Simulation summary

* Mn4Fe5Ga2Ge3 [Cmmm]: r²SCAN density ρ 7.68 g/cc, formation energy ΔE$_{cp}$ relative to the most competing phases 52 meV atom⁻¹, cohesive energy per atom 3.94 eV atom⁻¹, total density of states (TDOS) at E$_{F}$ 0.51 per eV per atom
* orthorhombic S1 Sc1 Se1 [Immm]: GGA-PBE volume per atom 20 Å^3/atom
* Au$_{3}$Pd/Re/Ir(111) system at a strain of +0.8% and a temperature of 90 °C: our DFT code (PBE) d-band center ε$_{d}$ -3.98 eV, lowest exchange energy E$_{ex}$ with the second layer 0.85 eV, metal–CO stretching frequency for on-top CO 399 cm⁻¹, surface coverage of adsorbed CO 0.25 ML
* scheelite SmVO$_{4}$: r²SCAN (remark: 4f moments left out) net magnetization 0.0 μ_B/atom
* tetragonal La1 O6 Ra2 Ta1 [I4/m]: r²SCAN E$_{f}$ -3.3 eV atom⁻¹
* SiO2: α-quartz with 2 O and 2 H added, structure 093488: our DFT code (PBEsol) energy referenced to the starting point 0.10 eV
* 1 µm of GaAs, doped to 1e15 cm⁻³: VASP (mBJ) breakdown voltage (BV) 33.3 V, field strength for a hole impact ionisation rate of 10⁴ per cm 0.341 MV/cm
* orthorhombic F3 O1 Ta1 [Cmcm]: r2SCAN+rVV10 net magnetization 0.0 μ_B/atom
* monoclinic B2 Nb1 O6 Rb1 [Cm]: r²SCAN density ρ 3.16 g/cc, formation energy ΔE$_{cp}$ relative to the most competing phases 98 meV atom⁻¹, cohesive energy per atom 6.27 eV atom⁻¹
* Ba3O(OH)4 [R-3m]: HSE computed direct band gap 4.80 eV
* orthorhombic Cs1 I3 Sn1 [Cmcm]: HSE computed direct band gap 2.23 eV
* monoclinic Li2 Te3 Th1 [C2/m]: HSE computed direct band gap 2.46 eV
* cubic Ni1 S2(1 1 0) surface [Fd-3m], without spin polarization: r2SCAN+rVV10 WF 5.0 eV
* rhombohedral F6 Mg1 Ti1 [R-3]: r²SCAN E$_{f}$ -3.8 eV atom⁻¹
* monoclinic Pt1 Te5 [P2/m]: r2SCAN+D4 volume per atom 29 Å^3/atom
* defect chalcopyrite HgAl2Se4 [I-4]: HSE computed direct band gap 2.40 eV
* monoclinic Be1 Li2 O4 Si1 [Pc], neutral V$_\text{Si}$, Si-rich conditions: r²SCAN formation energy 14.0 eV
* tetragonal Ac1 Al2 [P4/nmm]: r²SCAN net magnetization 0.2 μ_B/atom
* crystal of ZnTe grown at anion share 0 and a temperature of 600 °C, with phosphorus doping of 10^18 per cm³: VASP (PBEsol with hybrid band edges) log₁₀ of the hole density in cm⁻³ 17.86, acceptor ionization energy E$_{A}$ 0.0447 eV, log₁₀ of the solute saturation concentration in cm⁻³ 18.45, μ − μ$_{sat}$ -0.151 eV
* monoclinic Li2 O4 Te1 [P2]: r²SCAN volume per atom 11 Å^3/atom [experiment: Li2 O4 Te1 (P4122): volume 10.82 Å³/atom (diffraction)]
* tetragonal Bi2 Ni9 Sn2 [I4mm]: r²SCAN density ρ 10.34 g/cc, cohesive energy per atom 4.10 eV atom⁻¹, total density of states (TDOS) at E$_{F}$ 0.51 per eV per atom
* Ti3Nb2Si3 [P63/mcm]: r²SCAN computed energy band gap 0.0 eV
* Cu2BeSiSe4 [I-42m]: r²SCAN density ρ 5.06 g/cc, formation energy ΔE$_{cp}$ relative to the most competing phases 37 meV atom⁻¹, cohesive energy per atom 3.77 eV atom⁻¹
* TiNiSb [F-43m]: r²SCAN volume per atom 17 Å^3/atom [experiment: volume 16.92 Å³/atom (diffraction)]